DFT results

As2GeSnTe4Ti4 (I-42m), at 4.5 GPa | r²SCAN+D3(BJ) | relative volume change -4.230 %
AlGaSrTe4 (P4/nbm) | r2SCAN | formation enthalpy -0.95 eV atom⁻¹
Cl6MoNa (R-3), +1% [0001] uniaxial strain | sX-LDA | max. atomic spin moment ms 1.017 μ_B
In5Sb3S3 (Pmm2) | PET-OMat-S (machine-learned potential) | formation enthalpy -0.26 eV atom⁻¹
InGa2P3 (Imm2) | B1WC | calculated bandgap 2.10 eV
CSY2 (R3m), (11-20) plane strained biaxially by -1.5% | PBEsol | volume 18.1 A^3/atom
LiPbIrH6 (F-43m) | r²SCAN+rVV10 | formation enthalpy -0.18 eV atom⁻¹
Ni3Se5O (R3) | TASK | density of electronic states g(E) within roughly 0.4 eV on either side of the Fermi level 0.473 states/eV per atom
Cd2PoSe (I-42d) | PET-MAD-S 1.6 (machine-learned potential) | GH 12.39 GPa | polycrystalline Young's modulus (Hill) 33.75 GPa | c11 50.95 GPa | c12 35.48 GPa | c13 35.90 GPa | c33 49.88 GPa
YTiIrZn (F-43m) | PBEsol+SOC | volume 17.6 A^3/atom
Cr3Si-type Nb3Si, +1% [110] uniaxial strain | LDA | volume 16.0 A^3/atom; vs measured: unstrained Nb3Si (Pm-3m): volume = 18.79 Å³/atom (diffraction)
As4BeHgPb2 (I-42m), lattice parameters set to BeHgSn2As4 values | PET-MAD-S 1.6 (machine-learned potential) (remark: without LO-TO splitting) | maximum zone-center phonon frequency (no LO-TO splitting) 528 cm^-1
Al5Ga (Cmmm), lattice parameters set to Al5Si values | r2SCAN | mean NN distance 2.771 Å | mean distance d_avg of the 12 nearest atoms from the Ga site 2.802 Å
FeV2Zn5 (C222), lattice parameters set to V2AlZn5 values | r2SCAN (remark: without LO-TO splitting) | maximum zone-center phonon frequency (no LO-TO splitting) 252 cm^-1
Ag3Mg4PtSb4 (P-43m) | HSE06 (remark: doubtful: it includes the strain energy of another functional's geometry) | ΔH_mix relative to MgPtSb (F-43m) and MgAgSb (F-43m) -8.556 meV/atom
AgCuNi2O4 (P-6m2) | optB86b-vdW | density of electronic states g(E) within roughly 0.2 eV on either side of the Fermi level 0.554 states/eV per atom | spin polarisation of the electronic states near the Fermi level 70.58 % | max. atomic spin moment ms 0.699 μ_B
FeMgO2 (P4/mmm) | MACE-MPA-0 (machine-learned potential) | c44 61.95 GPa | polycrystalline Poisson's ratio ν (Hill average) 0.333 | polycrystalline longitudinal sound velocity 6.645 km/s | vt (polycrystal) 3.326 km/s | θD from elastic constants 505.4 K
MoSi3W2Zr3 (Amm2) | r2SCAN | calculated bandgap 0.00 eV
CGd3Sc (Pm-3m), lattice parameters set to Gd3ScO values | optB86b-vdW+U (remark: doubtful) | net magnetization 4.60 μB per atom
ordered Al0.5Ga0.5N (Pmc2_1) | TM (remark: doubtful: it includes the strain energy of another functional's geometry) | ΔH_mix relative to AlN (P63mc) and GaN (P63mc) 0.139 meV/atom
Cl7RbSc2 (Cmmm) | r2SCAN | formation enthalpy -2.35 eV atom⁻¹
ordered HgBr1.5I0.5 (Cm) | HSE06+D3 | lowest zone-center optical phonon frequency (negative if imaginary) 10.64 cm^-1
GaIn2P3Y6 (C2/m), (010) plane strained biaxially by +1% | PBEsol | volume 25.0 A^3/atom
Rh3Ti (Pm-3m), -3% [001] uniaxial strain | PBEsol | density of electronic states g(E) within roughly 0.2 eV on either side of the Fermi level 0.917 states/eV per atom | mean carrier speed at the Fermi energy 4.074 10⁵ m/s | total energy per atom referenced to zero strain 10.41 meV/atom | axial stress under uniaxial loading (tensile positive) -7.967 GPa